Computed values

NiClI [R3m] by LDA -> volume 22.4 Å3/atom
hexagonal GeO2 by PBEsol -> volume 13.6 Å3/atom [experiment: volume 13.53 Å³/atom (diffraction)]
LaThIr6B4 [P6/mmm] by PBEsol -> volume 13.7 Å3/atom
WTiN2 [No. 164] by PBE -> volume 9.9 Å3/atom
In4Ga4P2Sb3As3 [C2] by PET-OMat-S (machine-learned potential) -> volume 28.1 Å3/atom
ZnB2CSi [No. 31] by LDA -> volume 12.1 Å3/atom
ordered GeTe0.75S0.25 [No. 160] by PBEsol -> volume 25.2 Å3/atom
InGa2As3 [No. 44] by PBE -> volume 25.7 Å3/atom
Ga3PAs2 [No. 44] by PET-OMat-S (machine-learned potential) -> volume 22.8 Å3/atom
ordered Hf0.2Ti0.8N [No. 71] by PBEsol -> volume 9.8 Å3/atom
hcp Ag [P63/mmc] by r2SCAN -> volume 17.4 Å3/atom [experiment: volume 17.81 Å³/atom (diffraction)]
tetragonal SrSnO3 [No. 140] by SevenNet-l3i5 (machine-learned potential) -> volume 13.8 Å3/atom [experiment: SrSnO3 (Pnma): volume 13.07 Å³/atom (diffraction)]
Ti3CN2 [P-3m1] by MACE-MPA-0 (machine-learned potential) -> volume 9.8 Å3/atom
Mg4Zn3O7 [No. 12] by SevenNet-l3i5 (machine-learned potential) -> volume 9.9 Å3/atom
LaIr3 [No. 166] by PET-OMat-S (machine-learned potential) -> volume 18.8 Å3/atom
Hg2ZnS3 [Imm2] by Stillinger-Weber (force field) -> volume 23.2 Å3/atom